Simulation summary

| crystal | symmetry | case | functional | result | experiment |
|---|---|---|---|---|---|
| LuSeF | #129 | - | DFT (PBEsol) | lowest zone-center optical phonon frequency (negative if imaginary) 76.15 1/cm; lattice thermal conductivity at 300 K, averaged over x, y and z 3.290 W m-1 K-1; lattice thermal conductivity perpendicular to the c axis at 300 K 3.826 W m-1 K-1; phonon thermal conductivity along the c-axis at 300 K 2.218 W m-1 K-1; mean phonon thermal conductivity κ_ph at 300 K, excluding phonon-isotope scattering 3.323 W m-1 K-1 | - |
| PdPt2Al3 | #123 | - | DFT (PBEsol) | stiffness matrix element C33 222.3 GPa; stiffness matrix element C44 88.25 GPa; directionally averaged bare plasma frequency 7.298 eV; unscreened plasma energy in the basal plane 7.649 eV; intraband plasma frequency ω_p (E ∥ c) 6.541 eV; ⟨ρλ⟩ (orientational average) 9.084 10⁻¹⁶ Ω m² | - |
| B1 InN | - | -0.5% [111] uniaxial strain | DFT (PBEsol) | average volume per atom 12.5 Å³/atom | unstrained InN (P63mc): volume 15.39 Å³/atom (diffraction) |
| KBeSb | P63/mmc | - | rVV10 | calculated bandgap 0.83 eV | - |
| CsBrF2 | Pnnm | +1.5% biaxial strain in the (010) plane | r2SCAN meta-GGA | maximum first-shell bond length around fluorine 1.974 Å; lattice strain Δd/d_0 of the (010) planes -1.168 % | - |
| Ta4NbMoC3 | #156 | - | MACE-MPA-0 (machine-learned potential) | modulus of rigidity (Hill average) 108.0 GPa; modulus of elasticity (Hill average) 286.1 GPa; stiffness matrix element C11 449.1 GPa; stiffness matrix element C12 162.5 GPa; stiffness matrix element C13 179.7 GPa; stiffness matrix element C33 501.4 GPa | - |
| Ti2WAl9 | #69 | - | DFT (PBEsol) | average volume per atom 15.2 Å³/atom | - |
| AgNi2Sn | P4/mmm | - | DFT (PBEsol) | stiffness matrix element C13 146.8 GPa; stiffness matrix element C33 176.3 GPa; stiffness matrix element C44 84.86 GPa; directionally averaged bare plasma frequency 4.625 eV; unscreened plasma energy in the basal plane 4.550 eV; intraband plasma frequency ω_p (E ∥ c) 4.770 eV | - |